ilmenite-type KSbO$_3$; PBE; V/N 16.1 A^3/atom; vs experimental value: volume = 15.11 Å³/atom (diffraction)
Pb$_5$S$_2$Se$_3$ (I4/mmm); PBEsol; V/N 27.4 A^3/atom
Ti$_3$Nb (Fm$\bar{3}$m); MACE-MPA-0 (machine-learned potential); V/N 17.3 A^3/atom
In$_3$Al$_3$As$_2$Sb$_4$ (Cm); PBE; V/N 30.9 A^3/atom
fluorite-type MgF$_2$; MACE-MPA-0 (machine-learned potential); V/N 10.2 A^3/atom; vs experimental value: MgF2 (P42/mnm): volume = 10.87 Å³/atom (diffraction)
GaVS4 (Cmcm); PET-OMAD-S (machine-learned potential); V/N 20.4 A^3/atom
TiS$_2$ (I$\bar{4}$2d); PBEsol; V/N 24.0 A^3/atom; vs experimental value: TiS2 (C2/m): volume = 39.12 Å³/atom (diffraction)
SrMgF4 (P4/mmm); LDA; V/N 12.5 A^3/atom; vs experimental value: SrMgF4 (P21): volume = 13.20 Å³/atom (150 K, diffraction)
ScAlIn$_2$O$_6$ (R3); PBEsol; V/N 11.2 A^3/atom
α-quartz SiO2 (P3221); PBEsol; V/N 12.8 A^3/atom; vs experimental value: volume = 12.56 Å³/atom (298 K, diffraction)
MnCdV2O7 (C2); CHGNet 0.3.0 (machine-learned potential) (remark: not the ground state); V/N 14.1 A^3/atom
Sc$_2$InN$_3$ (Immm); r2SCAN; V/N 11.9 A^3/atom